1. TiIrF5 (P4/mmm): r²SCAN+U total magnetic moment per atom 0.00 μB per atom
2. La4SbO4I(01-1) surface (P-1, triclinic): r²SCAN+D4 γ_surf 0.75 J/m²
3. I-Cu2WS4 (I-42m): derived from the RPA on formation and cohesion (on r²SCAN's orbitals) random-phase approximation (RPA) formation energy E_f normalized per S atom -0.83 eV
4. CuInTe2 (Pna21): r²SCAN+rVV10 average volume per atom 29.8 Å^3/atom; vs experiment: CuInTe2 (I-42d): volume = 29.33 Å³/atom (diffraction)
5. Mo3MnIr12 (P-6m2, hexagonal): DFT (r2SCAN) ΔEf -0.33 eV atom⁻¹
6. SbAsS3 (P21/c, monoclinic): DFT (r2SCAN) B0 13 GPa
7. HgBeSe2 (I-42d, tetragonal): G0W0 with the Wannier-Mott model (from r²SCAN) (remark: with the binding by the Wannier-Mott model) computed G0W0+BSE optical gap 2.09 eV
8. Zn3InSi (P4/mmm): DFT (r2SCAN) ΔEf 0.15 eV atom⁻¹
9. V4MnFe2 (I4/mmm, tetragonal): DFT (r2SCAN) shear modulus G 80 GPa, Young's modulus of elasticity 195 GPa
10. Ti2RuO (Pmm2, orthorhombic): DFT (r2SCAN) (remark: the magnetic order is undecided) total magnetic moment per atom 0.00 μB per atom
11. W2RuC (P-3m1): DFT (r2SCAN) average volume per atom 12.7 Å^3/atom
12. ThAgSbO (P4/nmm, tetragonal): hybrid DFT (HSE06) computed lowest direct bandgap 0.33 eV
13. NaFeCuAsTe (P3m1, trigonal): DFT (r2SCAN) energy gain of noncollinear order over the lowest collinear state 23.9 meV per magnetic atom, non-collinear energy gain ΔE at fixed cell and atomic positions 33.2 meV per magnetic atom, stabilisation energy of non-coplanar magnetic order with respect to the lowest-energy planar or collinear order 0.0 meV per magnetic atom, E(trial's own order) − E(lowest order found, collinear or not) 23.9 meV per magnetic atom, angle between the nearest non-collinear spins 120 deg, net magnetic moment per magnetic atom with unconstrained spin directions 0.00 Bohr magnetons
14. Y5C (P-6m2, hexagonal): DFT (r2SCAN) largest atom-resolved magnetic moment 0.43 Bohr magnetons, Js 0.03 T, Fermi-level spin polarization magnitude 9 %, energy of the lowest non-ferromagnetic order relative to the ferromagnetic state 45 meV per magnetic atom
15. LiV4TlC42S8 (P3): DFT (PBEsol) computed bandgap energy 0.00 eV
16. TaFeAl2 (P1, triclinic): DFT (r2SCAN) total magnetic moment per atom 0.23 μB per atom
17. InTaF8 (C2): r²SCAN+rVV10 computed lowest direct bandgap 5.12 eV
18. Ag2HfGeO5 (C2/m, monoclinic): DFT (r2SCAN) average volume per atom 14.1 Å^3/atom
19. PdRu2O4 (P21/c, monoclinic): DFT (r2SCAN) largest atom-resolved magnetic moment 0.77 Bohr magnetons, Js 0.00 T, Fermi-level spin polarization magnitude 0.00 %, energy of the lowest non-ferromagnetic order relative to the ferromagnetic state -29 meV per magnetic atom
20. Mo2S5 (C2, monoclinic): r²SCAN+rVV10 ΔEf -0.83 eV atom⁻¹
21. Ni2GeO4 (Fd-3m, cubic): LDA+U, by the generalised Bloch theorem generalized Bloch theorem (GBT) stabilization energy of a spin spiral with respect to the lowest-energy collinear configuration 0.7 meV per magnetic atom, spin-spiral period from the generalized Bloch theorem 10 Å
22. TiNb2O4 (Amm2, orthorhombic): r²SCAN+U average volume per atom 12.0 Å^3/atom
23. SrMn3HfN5 (C2/c): DFT (r2SCAN) total magnetic moment per atom 0.00 μB per atom
24. K4Fe3GaO8 (Cc, monoclinic): PBE0 ΔEf -1.79 eV atom⁻¹
25. Si5O(PO4)6 (R-3, rhombohedral): hybrid DFT (HSE06) computed lowest direct bandgap 7.85 eV
26. NbMn2C2 (R-3m, rhombohedral): DFT (r2SCAN) crystal density 6.92 g/cm³, ΔE vs. competing phases 71 meV/atom, cohesive energy (E_coh) 5.86 eV atom⁻¹, total density of states (TDOS) at EF 0.26 per eV per atom
27. VSe5 (C2, monoclinic), double counting: following, bands: r2scan, kelvin: 600: r²SCAN+DMFT at 600 K magnetic-ion contribution to the states at the poorer edge of the DMFT gap (0 if there is no gap or a wide band sets it) 56 %
28. NdCr2Fe2Al8 (Fmmm, orthorhombic): DFT (r2SCAN) ΔEf -0.30 eV atom⁻¹
29. α-Ga2O3: r²SCAN+rVV10 total magnetic moment per atom 0.00 μB per atom
30. YTaF8 (Pc, monoclinic): r²SCAN+rVV10 computed bandgap energy 5.48 eV
31. Mg2VO4 (Imma, orthorhombic): DFT (r2SCAN) total magnetic moment per atom 0.00 μB per atom
32. Hf2Mo2N (P4/nmm, tetragonal): DFT (r2SCAN) crystal density 12.34 g/cm³, ΔE vs. competing phases 190 meV/atom, cohesive energy (E_coh) 6.44 eV atom⁻¹, total density of states (TDOS) at EF 0.83 per eV per atom